Computed values

[EAM (force field)] tetragonal AlCoTi (I4mm), -0.5% uniaxial strain along [001] (remark: doubtful: it relaxed to a cell whose proportions differ from the given one's by over 8%): volume = 15.0 Å³/atom
[HSE06] tetragonal Ga₂CoNb (P4/mmm): formation energy = -0.29 eV/atom
[HSE06] GdScO3 (Pnma), +3% uniaxial strain along [100]: lowest optical phonon at the zone centre (negative if imaginary) = 81.26 cm⁻¹
[HSE06] rhombohedral BiInTe₂ (R3m) (remark: doubtful: it includes the strain energy of another functional's geometry): formation energy = -0.25 eV/atom
[LDA] hexagonal Ga₃NiSc₃Ge₂ (P6̄2m): formation energy = -0.77 eV/atom
[TM] orthorhombic VFeAg₂S₄ (Amm2) (remark: not the ground state; doubtful: it includes the strain energy of another functional's geometry): formation energy = -0.29 eV/atom
[HISS] rhombohedral ordered PbGe₀.₅Sn₀.₅ (R3̄m): lowest optical phonon at the zone centre (negative if imaginary) = 24.80 cm⁻¹
[TPSS] cubic RuRh₃ (Pm3̄m): calculated band gap = 0.00 eV
[PBEsol] hexagonal NiYGe (P6₃/mmc): elastic constant C33 = 101.5 GPa, elastic constant C44 = 65.57 GPa, Poisson's ratio (Hill average) = 0.289, longitudinal speed of sound in a polycrystal = 5.065 km/s, transverse speed of sound in a polycrystal = 2.759 km/s, elastic Debye temperature = 351.8 K
[Stillinger-Weber (force field)] rhombohedral ZnCd₅SSe₅ (R3) (remark: without LO-TO splitting): highest zone-center phonon frequency = 355 cm-1
[HSE06] tetragonal Zr₂Hf₂CN₃ (P4mm): formation energy = -1.64 eV/atom
[r2SCAN] rhombohedral BTO (R3m), at 5 GPa (remark: without LO-TO splitting): highest zone-center phonon frequency = 511 cm-1; vs measured: BaTiO3 (R3m) at ambient pressure: highest zone-centre phonon 522 cm⁻¹ (single crystal, Raman scattering)
[r²SCAN+rVV10] monoclinic PtZrHfTeS₅ (Cm): formation energy = -1.25 eV/atom
[r2SCAN] cubic ZrSr₆O₈ (Fm3̄m), at 6 GPa: lattice constant a = 9.972 Å, density = 4.989 g/cm³, mean distance to the nearest neighbour = 2.321 Å, shortest distance from O to its first shell of neighbours = 2.125 Å, longest distance from O to its first shell of neighbours = 2.493 Å, change in volume = -5.523 %
[HSE12s] LaAl3 (Pmmn): calculated band gap = 0.00 eV
[r2SCAN] delta′-NbN (P63/mmc), +1% biaxial strain in the (11-20) plane, other dimensions held: lowest optical phonon at the zone centre (negative if imaginary) = 165.5 cm⁻¹
[mBEEF] hexagonal Ir₃Nb (P6₃/mmc): volume = 14.3 Å³/atom; vs measured: Ir3Nb (Pm-3m): volume 14.75 Å³/atom (diffraction)
[LAK] Sr2AgAs (R-3m), on the lattice of Sr2AgP: calculated smallest direct gap = 0.884 eV
[PBEsol] Sr4NiPtCu2P4 (Imm2), +1% biaxial strain in the (001) plane (remark: doubtful): density of states within about 0.4 eV of the Fermi level = 0.327 states/eV per atom
[PET-OMAD-S (machine-learned potential)] Pb4S2SeTe (I-4m2): formation energy = -0.46 eV/atom
[rigid-ion Morse (force field)] LiNbO3-type magnesium titanate: bulk modulus = 195 GPa; vs measured: MgTiO3 (R-3): bulk modulus 161 GPa (single crystal, high-pressure single-crystal X-ray diffraction)
[HSE06] hexagonal Al₃ZnTi₃Si₂ (P6̄2m): calculated band gap = 0.00 eV
[HSE06] tetragonal Cu₂Sc₂Ba₃O₅Se₂ (I4/mmm): volume = 17.4 Å³/atom
[PET-OMat-S (machine-learned potential)] Sr2MnSnO6 (I4/m), on the lattice of Sr2TiSnO6: lowest optical phonon at the zone centre (negative if imaginary) = -59.28 cm⁻¹
[MACE-MPA-0 (machine-learned potential)] monoclinic PtNi₂Co₆Ti₃ (C2/m): formation energy = -0.40 eV/atom
[r2SCAN] trigonal Cr₅TiSe₆ (P3̄1m) (remark: doubtful: the cell and its end members may not have kept one structure): energy of mixing from TiSe and CrSe in the P63/mmc structure = 17.30 meV/atom
[PBEsol] trigonal RhMgTlI₆ (P312): formation energy = -0.77 eV/atom
[PBEsol] tetragonal Zr₂ScMgC (P4/mmm): density of states within about 0.2 eV of the Fermi level = 0.638 states/eV per atom, shear modulus (Hill average) = 81.66 GPa, Young's modulus (Hill average) = 197.4 GPa, elastic constant C11 = 261.8 GPa, elastic constant C12 = 50.65 GPa, elastic constant C13 = 47.19 GPa
[MS-PBEl] tetragonal RhMnTiHf (P4mm): volume = 15.0 Å³/atom
[r²SCAN+D3(BJ)] MgZn2S2Se (I-4m2): hole mass (harmonic mean over directions) = 0.477 m_e
[r2SCAN] Cd2MgSe2Te (P3m1): formation energy = -0.87 eV/atom
[MACE-MPA-0 (machine-learned potential)] monoclinic NbCrSr₂O₆ (C2/m) (remark: not the ground state): volume = 12.9 Å³/atom